crystal  space group  system  theory  remark  volume per atom [Å³/atom]  observed
Pd4S  P-42_1c  +1.2% strain applied along the [100] axis  r²SCAN+SOC  -  15  -
Mg3ZnO4  Pmmm  at p = 12 GPa  DFT-PBEsol  -  9  -
Ta8MnMo  P-1  at p = 10 GPa  MACE-MPA-0 (machine-learned potential)  -  17  -
Cs2SeI4  I4/mmm  (001) plane strained biaxially by -3%  r²SCAN+D4  -  50  -
SnGe7Si4  P3m1  -  PET-MAD-S 1.6 (machine-learned potential)  -  23  -
InAlTeS2  Cm  -  r²SCAN+rVV10  -  26  -
CrSb2  I4/mcm  -  OFR2  -  20  CrSb2 (Pnnm): volume 22.59 Å³/atom (diffraction)
Rb2PdH6  Fm-3m  +1.6% strain applied along the [110] axis  DFT-PBEsol  -  17  -
TeO2  Fdd2  -1% strain applied along the [010] axis  SOGGA  doubtful: it relaxed to a cell whose proportions differ from the given one's by over 8%  15  unstrained TeO2 (P41212): volume 14.66 Å³/atom (diffraction)
Rb2Mg3GeP4  C222  -  PBEsol+D3(BJ)  -  23  -
MgBeGe2P4  I-4  (001) plane strained biaxially by -1.2%  DFT (LDA)  -  19  -
Ca2Pd2In  Immm  -  DFT-r2SCAN  -  23  -
La2PSb  P4/mmm  -  DFT-r2SCAN  -  32  -
Pb2SnSTe2  P3m1  +0.8% biaxial strain in the (0001) plane  r²SCAN+rVV10  -  31  -
Pd2Ni3Sn2  R-3m  -  r²SCAN+rVV10  -  14  -
Ga8Sb5As3  I-4m2  -  DFT-PBEsol  -  26  -